Computed values

## Rb7KH2Cl2Br4 (Cm, no. 8)
HSE results
volume: 37.2 Å³/atom

## Pd (Fm-3m)
MEAM (force field) results
volume: 14.7 Å³/atom
experiment: volume 14.75 Å³/atom (diffraction)

## AuAl8 (I4/mmm, no. 139)
GGA-PBEsol results
volume: 16.1 Å³/atom

## Ag8Cu (R-3, no. 148)
GGA-PBEsol results
volume: 16.1 Å³/atom

## Be8Se5O3 (Cm)
MS2 results
volume: 12.7 Å³/atom

## W3S4Se2 (Amm2, no. 38)
rev-vdW-DF2 results
volume: 19.4 Å³/atom

## Zr2CuAuIn2 (P-4m2, no. 115)
GGA-PBEsol results
volume: 20.7 Å³/atom

## FrYS2 (R-3m)
PET-MAD-S 1.6+D3(BJ) (machine-learned potential) results
volume: 29.7 Å³/atom

## Zr4MnRh3 (P4/mmm)
r²SCAN results
volume: 17.3 Å³/atom

## PdSiGe2P2 (P1, no. 1)
BEEF-vdW results
volume: 18.9 Å³/atom

## ordered Sb2Te0.5Se2.5 (Cm, no. 8)
PET-OMat-S+D3(BJ) (machine-learned potential) results
volume: 27.4 Å³/atom

## LaTaO4 (Cmc2_1, no. 36)
GGA-PBEsol results
volume: 13.5 Å³/atom
experiment: volume 13.63 Å³/atom (diffraction)